GFN1-xTB (tight binding) run on cubic Ge5C3 (P-43m, cubic) (remark: without LO-TO splitting) finished: highest Γ-point phonon frequency = 513 cm⁻¹
r2SCAN run on rhombohedral Sb (R-3m), at 1.5 GPa (remark: without LO-TO splitting) finished: highest Γ-point phonon frequency = 154 cm⁻¹; vs measured: Sb (rhombohedral beta-antimony, R-3m) at ambient pressure: highest zone-centre phonon = 150.1 cm⁻¹ (Raman microscopy)
PET-OMat-S (machine-learned potential) run on hcp La (P63/mmc, hexagonal) (remark: without LO-TO splitting) finished: highest Γ-point phonon frequency = 40 cm⁻¹
MACE-MPA-0+D3(BJ) (machine-learned potential) run on monoclinic ScSb3SeTe5 (Cm, monoclinic) (remark: doubtful: it relaxed to a cell whose proportions differ from the given one's by over 8%; without LO-TO splitting) finished: highest Γ-point phonon frequency = 191 cm⁻¹
LDA run on MoS2, two-dimensional crystal, on the lattice of MoSe2 (remark: without LO-TO splitting) finished: highest Γ-point phonon frequency = 457 cm⁻¹
SevenNet-0 (machine-learned potential) run on hexagonal CuZn2O3 (P63mc, hexagonal) (remark: without LO-TO splitting) finished: highest Γ-point phonon frequency = 480 cm⁻¹
rigid-ion Morse (force field) run on orthorhombic Zr2TiSiO8 (Cmm2, orthorhombic) (remark: without LO-TO splitting) finished: highest Γ-point phonon frequency = 987 cm⁻¹
MACE-MPA-0 (machine-learned potential) run on rock-salt TiC (Fm-3m), +2% uniaxial strain along [001], other dimensions held (remark: without LO-TO splitting) finished: highest Γ-point phonon frequency = 453 cm⁻¹